{"formula": "Gd2O2S", "sg": "#139", "lab value": "Gd2O2S (P-3m1): volume = 17.15 Å³/atom (293 K, diffraction)", "xc": "MACE-MPA-0+D3(BJ) (machine-learned potential)", "volume [Å³/atom]": 17.0}
{"formula": "HfTiO4", "sg": "#59", "case": "under 5 GPa pressure", "xc": "PBE", "volume [Å³/atom]": 10.4}
{"formula": "cubic perovskite PbTiO3", "lab value": "PbTiO3 (P4mm): volume = 12.62 Å³/atom (298 K, diffraction)", "xc": "PBEsol", "volume [Å³/atom]": 12.1}
{"formula": "SnGe2SiO8", "sg": "#12", "xc": "rigid-ion Morse (force field)", "volume [Å³/atom]": 9.7}
{"formula": "CuCoPtNi", "sg": "#47", "xc": "PBEsol", "volume [Å³/atom]": 12.0}
{"formula": "KNaGa2Te4", "sg": "#97", "case": "uniaxially strained by -1% along [110]", "xc": "MACE-MPA-0 (machine-learned potential)", "volume [Å³/atom]": 31.7}
{"formula": "cubic inverse perovskite Ba3NSb", "xc": "PBE+D3(BJ)", "volume [Å³/atom]": 33.9}
{"formula": "LiLaMo2O8", "sg": "#82", "case": "under 4 GPa pressure", "xc": "PET-OMAD-S (machine-learned potential)", "volume [Å³/atom]": 12.7}
{"formula": "wurtzite BP", "lab value": "BP (F-43m): volume = 11.77 Å³/atom (diffraction)", "xc": "vdW-DF-C09", "volume [Å³/atom]": 11.9}
{"formula": "TaTe4", "sg": "#124", "case": "-2.4% biaxial strain parallel to (001)", "lab value": "unstrained TaTe4 (P4cc): volume = 28.89 Å³/atom (diffraction)", "xc": "PET-MAD-S 1.6 (machine-learned potential)", "volume [Å³/atom]": 28.9}
{"formula": "CsK", "sg": "#221", "case": "-2% biaxial strain parallel to (001)", "xc": "LAK", "volume [Å³/atom]": 94.0}
{"formula": "BaHfGe2Cl", "sg": "#9", "case": "uniaxially strained by -1.2% along [100]", "xc": "PET-MAD-S 1.6 (machine-learned potential)", "volume [Å³/atom]": 25.5}
{"formula": "Er5Ni2Bi", "sg": "#140", "xc": "PBE", "volume [Å³/atom]": 24.3}
{"formula": "Pd2Si", "sg": "#139", "lab value": "Pd2Si (P-62m): volume = 13.94 Å³/atom (diffraction)", "xc": "PET-OMat-S (machine-learned potential)", "remark": "doubtful", "volume [Å³/atom]": 15.6}
{"formula": "Cu3PAs", "sg": "#25", "xc": "PBEsol", "volume [Å³/atom]": 15.8}
{"formula": "SC16 GaAs", "sg": "#205", "case": "under 1.5 GPa pressure", "lab value": "GaAs (F-43m) at ambient pressure: volume = 22.59 Å³/atom (diffraction)", "xc": "Tersoff (force field)", "volume [Å³/atom]": 20.1}